Formula  Space group  System  measured  Method  Remark  Magnetic moment per atom [μ_B/atom]
MnBi2Te4  -  sheet  -  rSCAN  -  0.7
TiVO4  -  free-standing 2D crystal  -  PW91  -  0.2
MnGa2Se4  I-42m, No. 121  -  -  DFT (PBE)  -  0.0
MnO2  P4_2nm, No. 102  at 12 GPa  -  DFT-LDA  -  0.0
LaFeB2  P4_1, No. 76  -  -  DFT (PBE)  -  0.3
ZnNiO2  R-3m, No. 166  -  -  LDA (VWN)  -  0.5
CuZnSn2O6  R3, No. 146  at 16 GPa  -  r2SCAN meta-GGA  -  0.1
ScBi2FeO6  R3, No. 146  +2% biaxial strain in the (0001) plane  -  r2SCAN meta-GGA  not the ground state  0.5
LiCoAsO4  Pnma  -  -  PBE+U  -  0.0
Hf4CrN5  I4/m, No. 87  -2% biaxial strain in the (001) plane  -  DFT (PBE)  -  0.2
Co3Al2GeO8  Imm2, No. 44  -2.25% uniaxial strain along [100]  -  DFT (PBE)  -  0.1
TaMn2Al  Fm-3m, No. 225  -  -  DFT (PBE)  -  0.5
TaMo3S5Se3  P3m1, No. 156  +3% biaxial strain in the (0001) plane  -  r2SCAN+D3(BJ)  doubtful  0.1
EuTiO3  I4/mcm, No. 140  +2.4% biaxial strain in the (001) plane, other dimensions held  unstrained EuTiO3 (perovskite, slightly tetragonal at low temperature, I4/mcm): saturation moment per atom 1.346 μB (powder, SQUID magnetometry)  DFT-LDA  -  1.4
NiO  Fm-3m  -  -  DFT (PBEsol)  not the ground state; doubtful  0.6
Co2ZnAs  Fm-3m, No. 225  -  -  r2SCAN+rVV10  -  0.4
CeNiAs  P6_3/mmc, No. 194  -  -  DFT (PBE)  -  0.3
WVS4  P-6m2, No. 187  +1% biaxial strain in the (0001) plane  -  r2SCAN+D3(BJ)  -  0.2
Ca3ScFeO6  R-3c  -  -  r2SCAN meta-GGA  -  0.0
AuBe5-type ZrNi5  -  +1.2% biaxial strain in the (111) plane  -  DFT-LDA  doubtful  0.1
Cr2F5  C2/c, No. 15  -  -  DFT (PBE)  -  1.0
FeGaO2Br2  -  sheet  -  DFT (PBEsol)  -  0.0
Mn2Fe2PtNi3  Amm2, No. 38  -0.5% uniaxial strain along [100]  -  DFT (PBEsol)  -  1.7
CoMo  Pm-3m, No. 221  -  -  AM05  -  0.9
HfVO4  Cmmm, No. 65  at 4 GPa  -  DFT (PBEsol)  -  0.2
orthorhombic weberite Na2CoFeF7  -  -  saturation moment per atom 0.109 μB (weberite, 4.2 K)  r2SCAN meta-GGA  -  0.2
YVO3  Imma  -  -  WC  -  0.4
NaMnO2  P-1  at 4.5 GPa  -  MS2  -  0.0
LaBi2FeO6  R3, No. 146  at 5 GPa  -  DFT-LDA  -  0.5
HoB2  P6/mmm, No. 191  -  saturation moment per atom 3.003 μB (single crystal, 2 K, SQUID magnetization at 5 T along the easy axis)  r2SCAN meta-GGA  -  1.3
face-centered cubic Ni  -  -  saturation moment per atom 0.616 μB (near 0 K)  DFT (PBE)  -  0.7
IrCo2Ag  P4/mmm, No. 123  -  -  DFT (PBEsol)  -  1.1